DFT results

rigid-ion Morse (force field) run on rhombohedral BaTiO3 (R3m), at 4 GPa (remark: doubtful) finished: volume = 12.5 Å³ per atom [experiment: BaTiO3 (R3m) at ambient pressure: volume 12.85 Å³/atom (diffraction)]
BLYP run on Zr2HfGeO8 (Cm), on the lattice of Zr2TiGeO8 (remark: doubtful) finished: mean electron mass = 1.13 electron masses
PET-OMat-S+D3(BJ) (machine-learned potential) run on monoclinic In3Sb3Se4Te5 (Cm) finished: bulk modulus = 36 GPa
PBE0@PBE run on monoclinic In5AlN6 (Cm) (remark: doubtful: the smearing may have much effect on the result) finished: theoretical smallest direct gap = 1.691 eV
DFT-PBE run on α-cristobalite SiO2 (P41212), +2.4% uniaxial strain along [100], other dimensions held finished: theoretical smallest direct gap = 6.026 eV [experiment: unstrained SiO2 (P42/mnm): optical gap 8.75 eV (single crystal, 290 K, optical absorption threshold)]
SevenNet-l3i5 (machine-learned potential) run on CO2 (P3221) finished: energy of formation = -0.72 eV per atom
SCAN run on orthorhombic AuSn8Sb (C222), (001) in-plane biaxial strain of -1.6% (remark: doubtful: the k-mesh, or the interpolation on it, may be too coarse) finished: density of states within about 0.2 eV of the Fermi level = 0.482 states/eV per atom
PET-OMat-S (machine-learned potential) run on monoclinic ZrTiSiGe (Pm) finished: energy of formation = -0.74 eV per atom
DFT-r2SCAN run on Co (Im-3m) (remark: doubtful: the cell is unstable against strain in DFT) finished: shear modulus (Hill average) = 107.0 GPa, Young's modulus (Hill average) = 274.8 GPa, elastic constant C11 = 288.2 GPa, elastic constant C12 = 174.6 GPa, elastic constant C44 = 163.2 GPa [experiment: Co (hcp, P63/mmc): shear modulus 76.4 GPa, Young's modulus 200 GPa]
DFT-PBEsol run on monoclinic In2Al3NP4 (Cm), (010) in-plane biaxial strain of -2% finished: volume = 19.3 Å³ per atom
PET-OMat-S (machine-learned potential) run on rhombohedral ordered Sc0.8In0.2N (R-3m) finished: volume = 11.8 Å³ per atom
PBE+D3(BJ) run on trigonal ordered AlSe0.75S0.25 (P3m1) finished: theoretical band gap = 1.18 eV